Calculated properties

- marcasite-type RuAs2 (Pnnm): PW91 volume 17.3 Å3/atom; vs observed: volume 16.61 Å³/atom (diffraction)
- SnAu2La2As (P-6m2), (0001) biaxial strain, ε = -3%: CHGNet 0.3.0 (machine-learned potential) volume 25.3 Å3/atom
- SnC8Si (Cm): DFT (r2SCAN) volume 8.3 Å3/atom
- face-centered cubic titanium: RPBE volume 17.9 Å3/atom; vs observed: Ti (P63/mmc): volume 17.64 Å³/atom (diffraction)
- Si2GeN4 (P21/m), (100) biaxial strain, ε = -2.4%: GFN1-xTB (tight binding) volume 11.5 Å3/atom
- hexagonal Na3Sb (P63/mmc): MACE-MPA-0+D3(BJ) (machine-learned potential) volume 27.5 Å3/atom; vs observed: volume 29.48 Å³/atom (diffraction)
- Al4P2AsSb (Pmm2): GFN1-xTB (tight binding) volume 22.2 Å3/atom
- Zn3HgSeTe3 (P3m1), at p = 3 GPa: Stillinger-Weber (force field) volume 26.7 Å3/atom
- Cu4Ni3 (C2/m), +1% uniaxial strain parallel to [010]: MEAM (force field) volume 11.5 Å3/atom
- rutile titanium dioxide (P42/mnm), +2% uniaxial strain parallel to [001]: DFT (LDA) volume 10.1 Å3/atom; vs observed: unstrained TiO2 (P42/mnm): volume 10.41 Å³/atom (diffraction)
- SnNbSi4Ge6 (C222): DFT (LDA) volume 22.7 Å3/atom
- BiTe (Fm-3m), +1.5% biaxial strain in the (110) plane: GFN1-xTB (tight binding) volume 30.8 Å3/atom; vs observed: unstrained BiTe (Fm-3m): volume 33.85 Å³/atom (diffraction)
- Nb2C (diniobium carbide) (P-3m1): MACE-MPA-0 (machine-learned potential) volume 14.1 Å3/atom
- Sr2TiCrO6 (P4/mmm), -2.25% biaxial strain in the (001) plane: PET-OMat-S (machine-learned potential) volume 11.7 Å3/atom
- ZnCr2O4 (zinc chromite) (I41/amd), (001) biaxial strain, ε = +2.25%: PET-OMat-S (machine-learned potential) volume 11.1 Å3/atom; vs observed: unstrained ZnCr2O4 (Fd-3m): volume 10.32 Å³/atom (298 K, diffraction)
- bcc Fe (Im-3m): DFT (r2SCAN) volume 11.8 Å3/atom; vs observed: volume 11.78 Å³/atom (298 K, diffraction)